Q: What does hybrid DFT (HSE06) give for rocksalt cadmium sulfide?
A: The cell volume per atom is 20 Å^3/atom.
When CdS (F-43m) is measured, the volume is 24.81 Å³/atom (diffraction).

Q: What does DFT (r2SCAN) give for PbGaO2 (space group R-3m)?
A: The total magnetic moment per atom is 0.0 Bohr magnetons per atom.

Q: What does the study of doping limits (r2SCAN, against HSE06's band edges) give for BaAu2F8 (space group I-4)?
A: The n-type doping limit below the conduction band minimum is 0.49 eV, the E_pin(p-type) − E_VBM is 0.36 eV and the max(n-type doping limit below CBM, p-type doping limit above VBM) is 0.49 eV.

Q: What does r2SCAN+U give for the (21-1) La2FeGaO6 surface (space group P21/c)?
A: The ionization energy is 5.8 eV.

Task: estimate the DFT (r2SCAN) result for Hf2TiO6 (space group Pbcn).
Answer: self-trapped hole (STH) binding energy 0.62 eV and self-trapped hole (STH) level above Ev 1.84 eV

Q: What does DFT (r2SCAN) give for LuRhO3 (space group Pnma)?
A: The cell volume per atom is 11 Å^3/atom.

Q: What does DFT (r2SCAN) give for TiIn31P32 (space group P-43m)?
A: The bulk modulus is 69 GPa.

Task: estimate the DFT (r2SCAN) result for the (11-1) Ir2Ga5 surface (space group C2/c).
Answer: surface energy per unit area 1.1 J m⁻²